Simulation summary

LaNiZn (space group P-62m) by PW91 → theoretical VBM–CBM gap 0.00 eV
SnPbCs$_{2}$I$_{3}$Cl$_{3}$ (space group No. 47) by HSEsol → theoretical VBM–CBM gap 1.61 eV
HfSSe (space group No. 156), nanosheet, 4 layers by r2SCAN+rVV10 → theoretical VBM–CBM gap 0.85 eV
ordered Hf$_{0.5}$Zr$_{0.5}$O$_{2}$(100) (space group No. 59), 3.6 Å film by r²SCAN → theoretical VBM–CBM gap 4.15 eV
Hf$_{2}$LaKO$_{6}$ (space group No. 121) by HSE → theoretical VBM–CBM gap 5.74 eV
TaHfVSe$_{6}$ (space group No. 146) by GGA-PBE → theoretical VBM–CBM gap 0.00 eV
HgCuLiI$_{4}$ (space group No. 16) by GGA-PBE → theoretical VBM–CBM gap 0.69 eV
K2ClBr (space group P4/mmm), (110) surface, 13.1 Å film by WC → theoretical VBM–CBM gap 4.60 eV
corundum-type titanium(III) oxide(0001), 4.7 Å film by revPBE → theoretical VBM–CBM gap 0.00 eV [observed: bulk Ti2O3 (R-3c): band gap 0.1 eV]
InSc$_{2}$N$_{3}$ (space group No. 139) by GGA-PBEsol → theoretical VBM–CBM gap 0.49 eV
NaBiS2 (space group R-3m), (11-20) surface, 12.2 Å film by GGA-PBE → theoretical VBM–CBM gap 1.70 eV [observed: NaBiS2 (alloy, Fm-3m): band gap 1.4 eV (nanostructure, optical absorption)]
ordered Mg$_{0.5}$Zn$_{0.5}$O (space group No. 160) by HSE06@PBE → theoretical VBM–CBM gap 3.46 eV [observed: Mg0.5Zn0.5O (alloy): band gap 4.5 eV (film, metastable solid solution)]